formula; symmetry; case; experimental value; method; result
4H-ZnS; -; -0.8% biaxial strain in the (0001) plane; "unstrained ZnS (F-43m): refractive index = 2.34 (at 671 nm); unstrained ZnS (phase not stated): electronic permittivity = 5.14 (298 K); unstrained ZnS (wurtzite, P63mc): size of the birefringence = 0.004 (single crystal, at 1400 nm)"; PBE; "lowest ω_opt(Γ) (< 0 if imaginary) 55.62 cm-1; mean electronic dielectric constant ε∞ 5.956; directionally averaged long-wavelength refractive index 2.441; Δn (ne − no) 0.025"
AuSb2; Fm-3m, cubic; -; -; BLYP; lowest ω_opt(Γ) (< 0 if imaginary) 62.49 cm-1
zinc-blende AlP; F-43m; -0.8% biaxial strain in the (110) plane; "unstrained AlP (F-43m): refractive index = 3.03 (near the band gap wavelength); unstrained AlP (cubic, F-43m): electronic permittivity = 7.4"; PBE; "lowest ω_opt(Γ) (< 0 if imaginary) 430.7 cm-1; mean electronic dielectric constant ε∞ 8.131; directionally averaged long-wavelength refractive index 2.852"
Zn2PCl; P3m1; -; -; PBEsol+D3(BJ); lowest ω_opt(Γ) (< 0 if imaginary) 58.80 cm-1
beta-LiAlH4; -; -; -; PET-MAD-S 1.6 (machine-learned potential); lowest ω_opt(Γ) (< 0 if imaginary) 85.78 cm-1
BaBrI; F-43m, cubic; at 4 GPa; -; PET-OMAD-S+D3(BJ) (machine-learned potential); lowest ω_opt(Γ) (< 0 if imaginary) 108.5 cm-1
HfSiC2; P63mc, hexagonal; -; -; PET-OMAD-S (machine-learned potential); lowest ω_opt(Γ) (< 0 if imaginary) 43.79 cm-1
BeTe3; P-421m, tetragonal; -; -; PBEsol; lowest ω_opt(Γ) (< 0 if imaginary) 29.93 cm-1
ZrNF; F-43m; -; -; PBEsol; "lowest ω_opt(Γ) (< 0 if imaginary) 258.7 cm-1; mean electronic dielectric constant ε∞ 6.832; directionally averaged long-wavelength refractive index 2.614; Δn (ne − no) 0.000"
In2SbAs; P-4m2, tetragonal; +1.5% uniaxial strain along [001]; -; MACE-MPA-0 (machine-learned potential); lowest ω_opt(Γ) (< 0 if imaginary) 39.59 cm-1
HgZnSe2; P3m1, trigonal; +3% shear strain between [11-20] and [1-100]; -; MACE-MPA-0+D3(BJ) (machine-learned potential); lowest ω_opt(Γ) (< 0 if imaginary) 25.91 cm-1
KLaO2; R-3m, rhombohedral; +2.4% biaxial strain in the (10-10) plane; -; LDA; lowest ω_opt(Γ) (< 0 if imaginary) 79.40 cm-1